Computed values

## monoclinic BeSiCO (Pm)
HSE06@PBE results
calculated band gap: 1.15 eV

## orthorhombic Zr3TiO8 (Pmmm)
PBEsol results
volume: 10.4 Å³ per atom

## cubic LuIn3 (Pm-3m), under biaxial strain of -1.2% in the (001) plane
CHGNet 0.3.0 (machine-learned potential) results
volume: 24.4 Å³ per atom
experimental value: unstrained LuIn3 (Pm-3m): volume = 23.59 Å³/atom (diffraction)

## Al4PN3 (Cm)
MACE-MPA-0 (machine-learned potential) results
elastic Debye temperature: 698.5 K

## cubic SrZrO3 (Pm-3m), under biaxial strain of +1% in the (111) plane
PBEsol results
hole mass (harmonic mean over directions): 1.252 m_e
energy relative to the unstrained cell: 2.145 meV/atom
mean in-plane stress, positive in tension: 2.754 GPa

## S (P3221), +3% uniaxial strain along [1-100], other dimensions held
PBE results
calculated smallest direct gap: 2.102 eV

## Ca2NH (P-3m1), on the lattice of Ca2NF
LAK results
calculated smallest direct gap: 2.046 eV

## Cs2PbHgBr6 (P4/mmm)
r2SCAN results
lattice constant a: 5.831 Å
lattice constant c: 11.36 Å
density: 4.957 g/cm³
mean distance to the nearest neighbour: 3.053 Å